Simulation summary

With PET-OMAD-S (machine-learned potential), we obtain for B3Al4As6Bi (space group Imm2) a bulk modulus B0 of 81 GPa.
With PBEsol+D3(BJ), we obtain for B2 neptunium monoselenide a bulk modulus B0 of 108 GPa. In experiments on NpSe (Fm-3m), the bulk modulus is 60 GPa.
With SevenNet-l3i5+D3(BJ) (machine-learned potential), we obtain for H2InCl5 (space group P1, #1) a bulk modulus B0 of 6 GPa.
Calculations on LaCaSeS (space group P4mm, #99) with PBEsol yield a bulk modulus B0 of 70 GPa.
Calculations on Nb2NiAl3 (space group R-3m) with r2SCAN yield a bulk modulus B0 of 170 GPa.
Calculations on Pt3Co2 (space group C2/m, #12) with EAM (force field) yield a bulk modulus B0 of 259 GPa.
Calculations on C20H10I8O4 (space group P-1) with SevenNet-l3i5+D3(BJ) (machine-learned potential) yield a bulk modulus B0 of 13 GPa.
Calculations on ZrPd2Al (space group P63/mmc) with PET-OMAD-S (machine-learned potential) yield a bulk modulus B0 of 145 GPa.
With PBEsol, we obtain for PbAuTeF (space group P4/nmm, #129) a bulk modulus B0 of 66 GPa.
Calculations on Pt3CoY2Si4 (space group P-4m2, #115) with PBEsol yield a bulk modulus B0 of 166 GPa.
With PET-OMat-S (machine-learned potential), we obtain for Cr3Se4 (space group P-1, #2) (remark: doubtful) a bulk modulus B0 of 52 GPa.
With MACE-MPA-0 (machine-learned potential), we obtain for AlCsS2 (space group R-3m, #166) a bulk modulus B0 of 50 GPa.